Formula	Space group	System	measured	Method	Result
trigonal PtSrTeO6	No. 149	-	-	PBEsol	computed energy band gap 2.22 eV
tetragonal Al8Cu	No. 139	+2% equibiaxial strain in (001), other strain components zero	-	MACE-MPA-0 (machine-learned potential)	energy relative to the unstrained structure 6.751 meV atom⁻¹; average in-plane normal stress (+ tensile, − compressive) 3.288 GPa
trigonal Ni2CeMgP2	No. 164	-	-	HSE12s	average volume per atom 15.0 Å^3/atom
MgB2O4	I4/m	-	-	r2SCAN0	computed energy band gap 7.54 eV
cubic MgPo	No. 216	-	-	LDA	C44 13.48 GPa; Voigt-Reuss-Hill Poisson ratio ν_VRH 0.374; longitudinal sound velocity vl (polycrystalline) 2.892 km/s; polycrystalline shear wave velocity 1.299 km/s; ΘD (elastic) 132.2 K
orthorhombic NiIrFeV	No. 47	(001)-plane biaxial strain: +0.5%	-	PBEsol+DMFT	maximum PM-phase persistent d-shell moment 1.017 μ_B; maximum equal-time d-shell moment 2.032 μ_B; mass enhancement m*/m 1.993
tetragonal CdGe4Se5	No. 139	-	-	PBEsol	computed energy band gap 0.00 eV
BaZn3Si	P4/nmm	-	-	LDA	D(E) averaged from about 0.2 eV below to about 0.2 eV above EF 0.454 states/eV per atom
tetragonal MgRb2F2I2	No. 139	-	-	r2SCAN	heat of formation -2.40 eV per atom
Ti3MoAl2	P4/mmm	at 4 GPa	-	r2SCAN	D(E) averaged from about 0.2 eV below to about 0.2 eV above EF 0.608 states/eV per atom
LuYAsSb	R3m	-	-	r2SCAN+D3(BJ)	average volume per atom 25.8 Å^3/atom
monoclinic AsSe	No. 14	uniaxial strain ∥ [010]: -1%	-	r2SCAN+D3(BJ)	mh* (harmonic average over directions) 0.793 mₑ
C-type Lu2Si2O7	-	under 3 GPa pressure	Lu2Si2O7 (C2/m) at ambient pressure: volume 12.51 Å³/atom (293 K, diffraction)	vdW-DF-cx	average volume per atom 12.3 Å^3/atom
Cu2CdTiTe4	I-42m	-	-	HSE06	computed energy band gap 1.14 eV
Sn2NbS6	-	sheet	-	PBEsol	electron work function 5.68 eV
AsFCl2	Cm	-	-	mTASK	mh* (harmonic average over directions) 1.581 mₑ